{"compound": "hexagonal Ge3Si", "space_group": "P63mc", "method": "DFT (PBEsol)", "cell volume per atom [Å³/atom]": 22}
{"compound": "InBNSb", "space_group": "Cm", "system": "at 0.5 GPa", "method": "PBE+D3(BJ)", "cell volume per atom [Å³/atom]": 18}
{"compound": "Z phase (NbCrN)", "system": "-0.5% (001) biaxial strain", "method": "rev-vdW-DF2", "cell volume per atom [Å³/atom]": 11, "experiment": "unstrained NbCrN (P4/nmm): volume 11.36 Å³/atom (diffraction)"}
{"compound": "monoclinic palladium nickel platinum germanide (Pd2NiPtGe4)", "space_group": "Pm", "system": "-3% (100) biaxial strain", "method": "DFT (PBEsol)", "cell volume per atom [Å³/atom]": 15}
{"compound": "ZnO", "space_group": "P42/mnm", "system": "-0.5% biaxial strain in the (001) plane", "method": "DFT (PBE)", "cell volume per atom [Å³/atom]": 13, "experiment": "unstrained ZnO (P63mc): volume 11.90 Å³/atom (298 K, diffraction)"}
{"compound": "tetragonal BePb4SSe4", "space_group": "I4mm", "method": "rev-vdW-DF2", "cell volume per atom [Å³/atom]": 27}
{"compound": "rhombohedral sodium gold bromide (NaAuBr2)", "space_group": "R-3m", "method": "WC", "cell volume per atom [Å³/atom]": 25}
{"compound": "trigonal PbGeCSi", "space_group": "P3m1", "method": "DFT (PBEsol)", "cell volume per atom [Å³/atom]": 20}